Computed values

Within HSE06, Al₁₀NiCo₃Ti₂ (Amm2) is found to have an atomic volume of 13.5 Å3/atom.

Zn₄Cd₃SSe₆ (Cm) was studied in r²SCAN, where its atomic volume equals 24.7 Å3/atom.

CuPd₂Zr (I4/mmm) (biaxial ε_∥ = -3%, (110) plane) was studied in SevenNet-l3i5 (machine-learned potential), where its atomic volume equals 15.6 Å3/atom.

Zn₃Mg₃Se₅Te (P3m1) was studied in HSE06, where its atomic volume equals 25.7 Å3/atom.

Within PET-OMat-S (machine-learned potential), CoSr₂Ge (R3m) (-1% strain applied along the [0001] axis) is found to have an atomic volume of 31.1 Å3/atom.

Ag2Ga3Sn (C2/m) was studied in GGA-PBEsol, where its atomic volume equals 18.6 Å3/atom.

Fe5Zn (Cmmm) was studied in HSE06 (remark: doubtful), where its atomic volume equals 12.7 Å3/atom.

Within r2SCAN+D3(BJ)-ATM, C16H14IN3S2 (P1) (at 6 GPa) is found to have an atomic volume of 8.9 Å3/atom.

Within GGA-PBEsol, diindium selenide (Fmm2) (at a pressure of 3 GPa) is found to have an atomic volume of 23.7 Å3/atom.

Within r²SCAN, RhPbF₆ (R3̄m) is found to have an atomic volume of 13.3 Å3/atom.

Within GGA-PBEsol, Al₄PtRh₃ (R3̄m) is found to have an atomic volume of 13.5 Å3/atom.

AgPd₂Zn (Fm3̄m) was studied in AM05, where its atomic volume equals 14.7 Å3/atom.

Within HSE06, sodium trichlorostannate (Pm) is found to have an atomic volume of 33.6 Å3/atom.

Hf₂Mn₂CSi₂ (I4/mmm) (spin polarisation off) was studied in r²SCAN, where its atomic volume equals 13.6 Å3/atom.

Ga₂Al₂S₅Se (C2) was studied in HSE06, where its atomic volume equals 18.1 Å3/atom.

Fe₂RuSr₃O₉ (P3̄m1) was studied in r²SCAN, where its atomic volume equals 11.8 Å3/atom.

Sn2Hg2SeTe3 (R-3m) was studied in GGA-PBEsol, where its atomic volume equals 27.7 Å3/atom.

PtMn₃N (P4̄m2) was studied in r²SCAN, where its atomic volume equals 12.5 Å3/atom. Measurements on PtMn3N (Pm-3m) find a volume of 12.53 Å³/atom (diffraction).

Within PET-OMat-S (machine-learned potential), Pb₇S₂Se₂Te₃ (C2/m) is found to have an atomic volume of 31.4 Å3/atom.

Gd2S2Te (P-3m1) was studied in r²SCAN, where its atomic volume equals 27.2 Å3/atom.

MnCo2Ga3 (P4/mmm) was studied in r²SCAN, where its atomic volume equals 12.4 Å3/atom.

Hf₂ZrGeO₈ (Cm) was studied in r²SCAN, where its atomic volume equals 13.1 Å3/atom.

Kr (Im-3m) was studied in optB86b-vdW, where its atomic volume equals 45.9 Å3/atom.

Within optB86b-vdW, Zr₅HfSe₆ (P6̄2m) is found to have an atomic volume of 22.5 Å3/atom.